{"compound": "Pd3Ni3Ag2AuGa6", "space_group": "R3", "method": "DFT-PBEsol", "volume [Å³/atom]": 15.3}
{"compound": "L10 CoPt", "system": "+1% uniaxial strain along [001], other dimensions held", "method": "DFT-PBEsol", "electronic DOS in a window of about ±0.2 eV centered on the Fermi energy [states/eV per atom]": 1.084, "mean carrier speed at the Fermi energy [10⁵ m/s]": 3.847, "DOS spin polarization near E_F [%]": -62.65, "maximum spin magnetic moment on a single atom [μB]": 1.851, "ΔE vs. the undeformed cell [meV atom⁻¹]": 1.308, "uniaxial stress σ (positive in tension) [GPa]": 3.429, "experimental value": "CoPt (P4/mmm): ordered moment = 1.7 μB (for Co, on a powder)"}
{"compound": "ordered Hf0.5Ti0.5Rh3In2", "space_group": "Amm2", "system": "+1% biaxial strain in the (001) plane", "method": "DFT-PBEsol", "electronic DOS in a window of about ±0.4 eV centered on the Fermi energy [states/eV per atom]": 0.462, "ΔE vs. the undeformed cell [meV atom⁻¹]": 2.044, "average of the two in-plane principal stresses (tension taken as positive) [GPa]": 2.217}
{"compound": "Cs2KVBr6", "space_group": "Fm-3m", "system": "on the lattice of Cs2KVCl6", "method": "DFT-PBEsol", "total magnetic moment per atom [μB/atom]": 0.20}
{"compound": "ordered ZrV2MoSi1.5Ge0.5", "space_group": "C2", "method": "DFT-PBEsol", "volume [Å³/atom]": 15.0}
{"compound": "SnSi4O9", "space_group": "C2", "method": "PET-OMAD-S (machine-learned potential)", "volume [Å³/atom]": 11.1}
{"compound": "corundum-type gallium oxide", "system": "+1.2% biaxial strain in the (10-10) plane", "method": "DFT-HSE06", "conduction-band effective mass [m_e]": 0.25, "experimental value": "Ga2O3 (alpha (corundum, rhombohedral), R-3c): electron mass = 0.297 m_e (film, in the basal plane, infrared ellipsometry)"}
{"compound": "Pd2P", "space_group": "Cmc2_1", "method": "DFT-r2SCAN", "enthalpy of formation [eV/atom]": -0.45}